compound	space group	system	theory	remark	result	expt.
ordered Cd0.5Hg0.375Zn0.125S	Pm, No. 6	neutral Hg vacancy (site 1 of 3), 32 atoms per supercell	DFT-LDA	-	theoretical maximum gap around the Fermi energy 0.568 eV; theoretical electronic gap between occupied and empty levels 0.000 eV	-
cubic CsCdCl3	Pm-3m	neutral H interstitial, 35-atom cell	r2SCAN+rVV10	-	theoretical maximum gap around the Fermi energy 2.556 eV; theoretical electronic gap between occupied and empty levels 0.000 eV	undoped CsCdCl3 (P63/mmc): optical gap 4.75 eV (optical absorption)
CdZn2Te3	C222_1, No. 20	-	r2SCAN0	-	theoretical maximum gap around the Fermi energy 2.917 eV; theoretical electronic gap between occupied and empty levels 2.917 eV	-
CsMg2Cd2As3	Pmmm, No. 47	-	HSE06 hybrid DFT	-	theoretical maximum gap around the Fermi energy 1.319 eV; theoretical electronic gap between occupied and empty levels 1.319 eV	-
spinel cadmium indium oxide	-	-	AK13	-	theoretical maximum gap around the Fermi energy 2.358 eV; theoretical electronic gap between occupied and empty levels 2.358 eV	-
AuCuGa2O4	P-6m2	Pt substituting for Cu, 1 in 4	HSE12s	doubtful	theoretical maximum gap around the Fermi energy 0.421 eV	-
Sr2CuF6	Cmce	neutral Sr vacancy, 36-atom cell	MS0	-	theoretical maximum gap around the Fermi energy 3.676 eV; theoretical electronic gap between occupied and empty levels 0.000 eV	-
CaB2N4H16	C2/m, No. 12	neutral B antisite on the N site, 69 atoms per supercell	SCAN+rVV10	-	theoretical maximum gap around the Fermi energy 4.942 eV; theoretical electronic gap between occupied and empty levels 4.942 eV	-